| formula | space group | case | experimental value | method | remark | result |
|---|---|---|---|---|---|---|
| CdHg6Se5Te2 | R3m | - | - | GGA-PBEsol | - | V/N 30 Å3/atom |
| hexagonal CoRh<sub>2</sub>Mo<sub>3</sub> | P-6m2, #187 | - | - | HSE | doubtful | ΔE<sub>f</sub> 0.1 eV atom⁻¹ |
| 15R-silicon carbide | - | at 5 GPa | SiC (15-layer polytype, R3m): size of the birefringence = 0.0474 (doped, at 584 nm, interference fringes in a prism); SiC (15R, R3m) at ambient pressure: electronic permittivity = 6.52 (in the basal plane, 300 K), refractive index = 2.69 (at 589.5 nm, along c, 300 K) | GGA-PBEsol | - | wavenumber of the lowest-lying optical phonon at the Brillouin zone centre (negative if imaginary) 161.4 1/cm; average electronic part of the relative permittivity 7.133; orientationally averaged refractive index in the long-wavelength limit 2.671; signed birefringence (n<sub>ε</sub> − n<sub>ω</sub>) 0.052 |
| monoclinic InCuMgTe<sub>2</sub>S | Cm, #8 | - | - | optPBE-vdW | doubtful: it includes the strain energy of another functional's geometry | ΔE<sub>f</sub> -0.6 eV atom⁻¹ |
| tetragonal TlNa<sub>2</sub>PS<sub>4</sub> | I-42m, #121 | - | - | GGA-PBEsol | - | computed E<sub>g</sub> (direct) 2.666 eV |
| Cu1 Rh2 Ru1 Sc8 | No. 139 | - | - | r²SCAN | - | ΔE<sub>f</sub> -0.5 eV atom⁻¹ |
| tetragonal ordered Mg<sub>0.4</sub>Zn<sub>0.6</sub>O | I-4m2, #119 | -1% biaxial strain in the (001) plane | - | r²SCAN | - | lattice parameter a 3.196 Å; c 23.05 Å; mass density 4.580 g/cm^3; mean NN distance 1.966 Å; shortest Zn–X distance (X in the first shell) 1.973 Å; longest Zn bond length in the first coordination shell 1.978 Å |
| orthorhombic InS (indium monosulfide) | Pnnm, #58 | - | band gap = 2.07 eV (β, orthorhombic, indirect) | DD-r²SCANH | doubtful: the result may owe much to the strain of another method's geometry | computed VBM–CBM gap 2.5 eV |
| HfZrPtS6 | Cm | - | - | r²SCAN+rVV10 | - | V/N 21 Å3/atom |
| L12 SnPd<sub>3</sub> | Pm-3m, #221 | +1.2% biaxial strain in the (001) plane | - | r²SCAN | - | mass density 11.24 g/cm^3; mean NN distance 2.827 Å; shortest Pd–X distance (X in the first shell) 2.827 Å; longest Pd bond length in the first coordination shell 2.863 Å; lattice strain Δd/d<sub>0</sub> of the (001) planes -1.378 % |
| trigonal Ga<sub>3</sub>CuNi<sub>2</sub> | P-3m1, #164 | - | - | PET-OMat-S (machine-learned potential) | - | K<sub>0</sub> 133 GPa |
| hexagonal LuAlO<sub>3</sub> | P-6m2, #187 | - | - | SevenNet-l3i5 (machine-learned potential) | - | ΔE<sub>f</sub> -3.0 eV atom⁻¹ |